Simulation summary

At the DFT-LDA level, a sheet of Cd4IBr5Cl2 shows a computed band gap of 2.98 eV.

According to DFT (PBE), MnP-type palladium monogermanide has a volume of 16.5 Å³ per atom. When it is measured, the volume is 15.75 Å³/atom (diffraction).

According to PW91, W2MoGe6 (C222) has a volume of 15.6 Å³ per atom.

At the WC level, a (0001)-oriented hcp elemental lead surface (No. 194) (8.8 Å thick film) shows a work function of 3.89 eV. In experiments on Pb (Fm-3m), the work function is 4 eV (value at 0 K).

According to DFT (PBE), neutral antisite lutetium on the gold sublattice in CsCl-type LuAu (32 atoms/cell) has a density of states within about 0.4 eV of the Fermi level of 0.620 states/eV per atom.

At the DFT (PBEsol) level, an antimony atom occupying a lead lattice site in SrPbNb2O6 (strontium lead niobium oxide) (No. 225) (on 1 of 4 sublattice sites) (remark: doubtful: the cell's symmetry or starting geometry may have kept it from a lower structure) shows a density of states within about 0.4 eV of the Fermi level of 0.356 states/eV per atom.

According to PBE+D3(BJ), Ti substituting for V in SbVS4 (P-6m2) (1 in 4) has a density of states within about 0.4 eV of the Fermi level of 0.475 states/eV per atom, a spin polarisation near the Fermi level of 0.72 %, a net spin moment of the cell of 3.429 μB and a largest spin moment on one atom of 0.978 μB.

According to DFT (PBEsol), the (110) surface of Y2Sc3N5 (yttrium scandium nitride) (No. 139) (4.7 Å thick film) has an electron affinity of 2.67 eV.

At the DFT (PBEsol) level, the (110) surface of TaW (Cmme) (9.2 Å film) shows a density of states within about 0.2 eV of the Fermi level of 0.994 states/eV per atom.

According to DFT-LDA, a (001)-oriented β-tin elemental silicon surface (No. 141) (5.3 Å thick film) has a density of states within about 0.4 eV of the Fermi level of 0.386 states/eV per atom.

At the PBE+D3(BJ) level, Ta2W2O11 (tantalum tungsten oxide) (No. 166) shows a mean electron effective mass of 0.70 electron masses.

At the DFT (PBEsol) level, neutral antisite arsenic on the palladium sublattice in SrPd2As2 (strontium palladium arsenide) (No. 139) (25 atoms per supercell, pure elements as reference) (remark: doubtful: it includes the strain energy of another functional's geometry) shows a formation energy of 1.65 eV.